Simulation summary

Al$_{6}$Cu$_{6}$Ti (C2/m), aluminum-site zinc (site 2 of 3), 1 of 12 replaced by r2SCAN+rVV10+SOC (remark: doubtful: it includes the strain energy of another functional's geometry) → substitution energy 0.39 eV
Ni$_{5}$Ta(100) slab (C2/m), t$_{film}$ = 3.8 Å by DFT (r2SCAN) → E$_{surf}$ 2.66 J/m²
Au$_{4}$V (Fmmm) by DFT (PBEsol) → N(E) within ~0.4 eV of E$_{F}$ 0.653 states/eV per atom, maximum local spin moment 1.160 μB [experiment: Au4V (I4/m): ordered moment 1 μB (for V, pulsed-field magnetization)]
PtCo$_{3}$(100) slab (I4/mmm), t$_{film}$ = 7.2 Å by HSEsol (remark: doubtful: it includes the strain energy of another functional's geometry) → E$_{surf}$ 1.93 J/m²
CoFe$_{11}$ (P-6m2) by DFT (PBEsol) → C$_{33}$ 664.9 GPa, C$_{44}$ 177.0 GPa, ν$_{H}$ 0.245
NiTi$_{2}$ (Fd-3m), titanium-site molybdenum (6-fold site), 1 of 16 replaced by DFT (PBEsol) → N(E) within ~0.4 eV of E$_{F}$ 1.427 states/eV per atom
In$_{5}$Cu$_{2}$Sr (C2/m) by DFT (r2SCAN) → calculated bandgap 0.00 eV
SnInAu$_{2}$ (R3m) by DFT (PBEsol) (remark: without LO-TO splitting) → top zone-centre optical mode 141 cm-1
V$_{5}$Ge(100) slab (Cmmm), t$_{film}$ = 10.3 Å by r2SCAN+D3(BJ)-ATM+SOC → E$_{surf}$ 2.84 J/m²
CuMgKS$_{2}$ (P2/c), neutral copper vacancy, 40-atom simulation cell by DFT (r2SCAN) → average outward displacement of the defect's nearest neighbors -0.613 Å, largest displacement of a host atom 0.623 Å
NbTi$_{2}$Ge$_{6}$, (001)-cut slab, t$_{film}$ ≈ 14 Å, surface ∥ parent {0001}_hex, Mo replacing the outermost Ti by optB88-vdW → N(E) within ~0.2 eV of E$_{F}$ 0.657 states/eV per atom
MnTi$_{6}$P$_{2}$ (P31m), titanium-site tungsten (12-fold site), 1 of 18 replaced by DFT (PBEsol) → N(E) within ~0.4 eV of E$_{F}$ 0.939 states/eV per atom
AuCu8 (I4/mmm) by MS-B86bl (remark: doubtful: it includes the strain energy of another functional's geometry) → ΔH$_{f}$ -0.02 eV/atom
Sr3Zn2Sn2 (C2/m), Ca substituting for Sr (12-fold site), 1 in 15 by DFT (r2SCAN) → N(E) within ~0.4 eV of E$_{F}$ 0.421 states/eV per atom
ordered MgGa$_{1.5}$Al$_{0.5}$O$_{4}$ (C2/m), neutral gallium vacancy (6-fold site), 28-atom simulation cell by DFT (PBEsol) → total spin magnetic moment of the cell 3 μB, maximum local spin moment 0.510 μB
LaNiO2 (P4/mmm) by PBEsol+DMFT → largest persistent d-electron local moment in the paramagnet 0.819 μB, maximum short-time (τ = 0) d-shell moment 1.082 μB